formula; space group; method; cell volume per atom [Å³/atom]; expt.
GdCoB2; Pnma; r2SCAN; 11.7; -
AuAlS2; I-42d; r2SCAN; 20.8; -
BaSi3P2Se4; P2_1; r²SCAN+rVV10; 24.7; -
CsTaI6; C2/c; r²SCAN+rVV10; 40.5; -
Zr4Rh; I4/m; r2SCAN; 20.8; -
B2 NbRu; -; PBE; 16.0; volume = 16.14 Å³/atom (diffraction)
NaGa2H7; C2; r2SCAN; 14.4; -
U2N2S; P-3m1; r2SCAN; 17.0; -